W2SSe3 (P-6m2, hexagonal), neutral Se vacancy (VSe) (site 1 of 3), supercell of 36 atoms by PBE+D3(BJ) => theoretical largest energy gap near the Fermi level 0.606 eV, theoretical gap between the highest occupied and lowest unoccupied levels 0.606 eV
Ba2As2Se5 (P21, monoclinic), neutral interstitial Ba (Ba_i), pure-element reservoirs, 36-atom supercell by SevenNet-0 (machine-learned potential) => energy of formation -2.49 eV
In2Ga2S3Se (P3m1, trigonal), Hg dopant on an In site (HgIn) (next to 1 In and 3 Se), biaxial ε_∥ = +1.5% on (0001), doping level 1/8 by PBE+D3(BJ) => unit cell dimension a 3.821 Å, cell length c 15.78 Å, ⟨d_NN⟩ (dopant site, 4-fold coordination) 2.713 Å, relative variation of the volume per atom -0.930 %
SnGe13Si2 (P3m1, trigonal), In dopant on a Ge site (InGe) (site 8 of 13), 1 out of 39 by DFT (PBE) (remark: doubtful) => substitutional energy 0.81 eV
InGaSSe (P3m1), sheet, 1 layer by DFT-LDA => CBM depth below vacuum 4.84 eV
(010)-oriented dicopper tin trisulfide surface (Cc, monoclinic), 11.4 Å thick film by HSE06 hybrid DFT => ionisation energy 5.62 eV; vs experiment: Cu2SnS3 (Cc): ionisation energy 5.18 eV (powder, photoemission yield spectroscopy)
GaAlN2 (Cm, monoclinic), neutral Cu interstitial defect (Cu_i), pure-element reservoirs, 36-atom supercell by DFT (PBE) => energy of formation 6.25 eV
(100)-oriented α-PbO2-type titanium(IV) oxide surface, 6.8 Å thick film by DFT-LDA => average nearest-neighbour interatomic distance 1.829 Å, height difference between the highest and lowest nuclei in the film 6.529 Å, shortest nearest-neighbor distance 1.766 Å
LuLaTe6, nanosheet, biaxial strain ε_∥ = +2.4% by DFT (PBEsol) => work function φ 5.11 eV
(111)-oriented body-centered cubic elemental potassium surface, 16.8 Å thick film by DFT (PBE) (remark: doubtful: the k-mesh, or the interpolation on it, may be too coarse) => work function φ 2.21 eV; vs experiment: K (Im-3m): work function 2.25 eV (mean of literature values)
Zn4Sn4SbP7 (P1, triclinic) by DFT (PBEsol) => electron band mass 0.05 mₑ
NaAlGe (P4/nmm), (100) surface, 10.5 Å film by MS2 => work function φ 3.53 eV
(11-20)-oriented CdHgTe2 surface (P3m1, trigonal), 11.5 Å thick film by DFT (PBEsol) => theoretical minimum direct band gap 0.916 eV
β-indium(II) selenide, nanosheet, 3L by HSE06@PBE => theoretical energy band gap 1.39 eV; vs experiment: bulk InSe (P63/mmc): band gap 1.27 eV (300 K, optical absorption)
1T-titanium(IV) selenide (P-3m1, trigonal), nanosheet, 2L by DFT-LDA => work function φ 5.62 eV
(100)-oriented tetragonal hafnium(IV) oxide surface, 8.9 Å thick film by DFT (PBEsol) => ionisation energy 5.11 eV
MgAu2PbSn2 (R3m, rhombohedral) by DFT (PBEsol) => unit cell dimension a 4.596 Å, cell length c 23.89 Å
Ga2Al2P3As (R3m, rhombohedral), neutral Al antisite on the Ga site (AlGa) (next to 4 P), supercell of 32 atoms by PBE0@PBE => theoretical largest energy gap near the Fermi level 2.720 eV, theoretical gap between the highest occupied and lowest unoccupied levels 2.720 eV
GeSSe, nanosheet, biaxial strain ε_∥ = -1% by HSE06 hybrid DFT (remark: doubtful) => CBM depth below vacuum 5.58 eV
3R-moly disulfide, nanosheet, 5L by PET-OMat-S+D3(BJ) (machine-learned potential) => cleavage energy 0.50 J/m2
2H-stannic sulfide (P-3m1, trigonal), nanosheet, 1L by PBE+D3(BJ) => cleavage energy 0.32 J/m2
PdSe2 (Pa-3), Au substituting for Pd, 1 in 8 by DFT (PBEsol) => substitutional energy 1.07 eV
(001)-oriented Ti4VCN4 surface (Immm, orthorhombic), 7.4 Å thick film by r2SCAN meta-GGA => work function φ 3.19 eV
Fe3NiSi2 (Amm2) by DFT (PBEsol) => unit cell dimension a 3.886 Å, b 3.886 Å, cell length c 8.430 Å, density ρ 7.367 g/cm3, average nearest-neighbour interatomic distance 2.352 Å, shortest nearest-neighbor distance 2.336 Å
SnSiO4 (Cmmm, orthorhombic), Cl dopant on an O site (ClO) (3-fold site), 1 out of 16 by DFT (PBE) (remark: doubtful: it includes the strain energy of another functional's geometry) => substitutional energy 5.96 eV
Al4AsPS3 (P-6m2) by r2SCAN+D3(BJ) (remark: doubtful: it includes the strain energy of another functional's geometry) => enthalpy of formation -0.59 eV per atom
CaMnFeAs2 (I-4m2), (100) surface, 5.7 Å film by DFT (PBEsol) => magnetic moment 0.90 μ_B/atom
CdPSe3 (R-3, rhombohedral), nanosheet, 1L by PBEsol+D3 => CBM depth below vacuum 4.17 eV
GaAlO3 (R3c), (11-20) surface, 7.3 Å film by DFT (PBEsol) => γ_surf 1.82 J/m2
lithium hexafluorophosphate (R-3, rhombohedral), neutral F vacancy (VF), 32-atom supercell, +3% in-plane biaxial strain, (0001)-oriented in the ordered crystal's frame by DFT (PBE) => mean outward relaxation of the nearest neighbours around the defect -0.043 Å, maximum displacement of a host atom from its unrelaxed position 0.228 Å
(100)-oriented Ga2AlSb3 surface (Imm2, orthorhombic), 8.7 Å thick film by PBEsol+D3(BJ) (remark: doubtful: it includes the strain energy of another functional's geometry) => γ_surf 0.85 J/m2
SnGeSi4 (Imm2, orthorhombic) by GLLB-SC => directionally averaged hole effective mass (harmonic mean) 0.176 mₑ